Computed values

Mg6Y2Zr (P6/mmm); DFT (PBEsol); V/N: 24.0 Å³/atom
La$_{2}$Sb$_{4}$O$_{8}$BrCl (I4/mmm); DFT (r2SCAN); V/N: 17.0 Å³/atom
ZnCd$_{3}$Te$_{4}$ (P$\bar{4}$3m); Stillinger-Weber (force field); V/N: 32.5 Å³/atom
PtAu$_{3}$ (P4/mmm); EAM (force field); V/N: 17.6 Å³/atom
CaNbO$_{3}$ (R3c); MACE-MPA-0 (machine-learned potential); V/N: 12.8 Å³/atom
Hg$_{2}$SnGeAs$_{4}$ (Fmm2); PET-MAD-S 1.6 (machine-learned potential); V/N: 27.0 Å³/atom
GeSiO$_{4}$ (Pmmm); DFT (PBEsol); V/N: 8.7 Å³/atom
YSc$_{4}$AlN$_{6}$ (P3m1); DFT (r2SCAN); V/N: 11.4 Å³/atom
Hf$_{2}$PtSe$_{4}$TeS (Cm); r2SCAN+D3(BJ); V/N: 24.1 Å³/atom
As3Se4 (C2/m); r2SCAN+D3(BJ); V/N: 23.5 Å³/atom
Na$_{2}$LaYTe$_{3}$S (Pm); DFT (r2SCAN); V/N: 31.2 Å³/atom
BaMgGe (P4/nmm); PET-OMAD-S (machine-learned potential); V/N: 27.9 Å³/atom [lab value: volume 28.42 Å³/atom (diffraction)]
NbAl3 (Pm-3m); DFT (r2SCAN); V/N: 15.6 Å³/atom
Cs2As2P (Fmmm); DFT (PBEsol); V/N: 37.6 Å³/atom
NiPtAgCuAl$_{4}$ (Pmm2); DFT (r2SCAN); V/N: 14.1 Å³/atom
Fe$_{2}$CoAuN (P4/mmm); DFT (r2SCAN); V/N: 11.6 Å³/atom